DFT results

ScAl3 [No. 221], on the lattice of LiAl3 | PBEsol | DOS within ~0.2 eV of EF: 0.292 states/eV per atom | ⟨vF⟩: 8.013 10⁵ m/s | free-carrier plasma energy averaged over all directions: 5.885 eV | orientation-averaged ρλ product: 12.76 10⁻¹⁶ Ω m²
Zr2HfC [No. 194], on the lattice of Zr2RuC | r²SCAN | DOS within ~0.2 eV of EF: 0.349 states/eV per atom
Mo, -1.6% biaxial strain in the (001) plane | PBEsol | DOS within ~0.2 eV of EF: 0.624 states/eV per atom | ⟨vF⟩: 8.115 10⁵ m/s | free-carrier plasma energy averaged over all directions: 9.046 eV | in-plane Drude plasma frequency: 9.049 eV | ħω_p,c: 9.041 eV | orientation-averaged ρλ product: 5.689 10⁻¹⁶ Ω m² [observed: Mo (Im-3m): product of resistivity and mean free path 6.2 10⁻¹⁶ Ω m² (film, 295 K, by Fuchs' model, Fuchs-Sondheimer fit of resistivity against thickness); unstrained Mo (Im-3m): plasma energy 5.78 eV (from infrared Drude fit, optical), plasma energy 7.5 eV, plasma energy 7.46 eV (Drude fit by eye to infrared optical constants)]
B1 HfN, +2.4% biaxial strain in the (110) plane, other dimensions held | PBEsol | DOS within ~0.2 eV of EF: 0.317 states/eV per atom | ⟨vF⟩: 10.41 10⁵ m/s | free-carrier plasma energy averaged over all directions: 8.930 eV | orientation-averaged ρλ product: 6.781 10⁻¹⁶ Ω m² | energy difference ΔE with respect to the unstrained lattice: 26.11 meV/atom | half-trace of the in-plane stress tensor (compression negative): 14.30 GPa [observed: HfN (Fm-3m): plasma energy 7.3 eV (film, 295 K, Drude-Lorentz fit to published optical spectra)]
Hf2TaC2N [P-3m1] | r²SCAN | DOS within ~0.2 eV of EF: 0.225 states/eV per atom | arithmetic mean of the Voigt and Reuss shear moduli: 200.2 GPa | polycrystalline Young's modulus (Hill): 485.9 GPa | elastic stiffness coefficient c11: 537.7 GPa | elastic stiffness coefficient c12: 138.2 GPa | elastic stiffness coefficient c13: 167.3 GPa
HfZr2C3 [P-3m1] | AM05 | DOS within ~0.2 eV of EF: 0.147 states/eV per atom
AlB2-type VB2 [No. 191], at 10 GPa | PBE | DOS within ~0.2 eV of EF: 0.389 states/eV per atom | ⟨vF⟩: 5.056 10⁵ m/s
TaGe [P63/mmc] | PBEsol | DOS within ~0.2 eV of EF: 0.847 states/eV per atom
TiHfCAs [No. 123] | LDA | DOS within ~0.2 eV of EF: 0.407 states/eV per atom | ⟨vF⟩: 5.481 10⁵ m/s
A15 V3Co, on the lattice of V3Ir | r²SCAN (remark: doubtful) | DOS within ~0.2 eV of EF: 0.725 states/eV per atom | spin polarization P close to the Fermi level: 21.48 %
ScAuGe [No. 186], +0.5% biaxial strain in the (0001) plane | PBE (remark: doubtful) | DOS within ~0.2 eV of EF: 0.183 states/eV per atom
CuAl3 [No. 221] | LDA | DOS within ~0.2 eV of EF: 0.345 states/eV per atom | ⟨vF⟩: 12.87 10⁵ m/s
Au [Fm-3m] | r²SCAN | DOS within ~0.2 eV of EF: 0.272 states/eV per atom | ⟨vF⟩: 14.25 10⁵ m/s
hexagonal TiB2, -1.2% uniaxial strain along [1-100] | PBE | DOS within ~0.2 eV of EF: 0.124 states/eV per atom
ZrVB2 [No. 123] | PW91 | DOS within ~0.2 eV of EF: 0.380 states/eV per atom | ⟨vF⟩: 6.179 10⁵ m/s
TiAgGa2 [No. 123] | PBEsol | DOS within ~0.2 eV of EF: 0.440 states/eV per atom | ⟨vF⟩: 4.870 10⁵ m/s | arithmetic mean of the Voigt and Reuss shear moduli: 56.20 GPa | polycrystalline Young's modulus (Hill): 145.9 GPa | elastic stiffness coefficient c11: 179.4 GPa | elastic stiffness coefficient c12: 88.32 GPa
gamma-TiCu | revPBE | DOS within ~0.2 eV of EF: 0.601 states/eV per atom | ⟨vF⟩: 3.916 10⁵ m/s
Ti [P6/mmm], -0.5% biaxial strain in the (0001) plane | PBE | DOS within ~0.2 eV of EF: 0.964 states/eV per atom | ⟨vF⟩: 2.414 10⁵ m/s
Ti2HfC3 [No. 139], on the lattice of Ti2VC3 | PBEsol | DOS within ~0.2 eV of EF: 0.124 states/eV per atom
MoTaW2 [No. 99] | r²SCAN | DOS within ~0.2 eV of EF: 0.395 states/eV per atom | ⟨vF⟩: 7.625 10⁵ m/s | arithmetic mean of the Voigt and Reuss shear moduli: 125.3 GPa | polycrystalline Young's modulus (Hill): 326.9 GPa | elastic stiffness coefficient c11: 482.8 GPa | elastic stiffness coefficient c12: 178.3 GPa
hcp Cd | PBEsol (remark: doubtful) | DOS within ~0.2 eV of EF: 0.224 states/eV per atom
NbRu2Al [No. 225], at 3 GPa | PBEsol | DOS within ~0.2 eV of EF: 0.085 states/eV per atom | arithmetic mean of the Voigt and Reuss shear moduli: 130.2 GPa | polycrystalline Young's modulus (Hill): 335.4 GPa | elastic stiffness coefficient c11: 449.4 GPa | elastic stiffness coefficient c12: 170.8 GPa | elastic stiffness coefficient c44: 124.5 GPa
In [No. 139], +1.5% biaxial strain in the (001) plane, other dimensions held | PBEsol+SOC | DOS within ~0.2 eV of EF: 0.447 states/eV per atom | ⟨vF⟩: 14.69 10⁵ m/s
AlB2-type YB2 [No. 191] | PBE | DOS within ~0.2 eV of EF: 0.323 states/eV per atom | ⟨vF⟩: 6.062 10⁵ m/s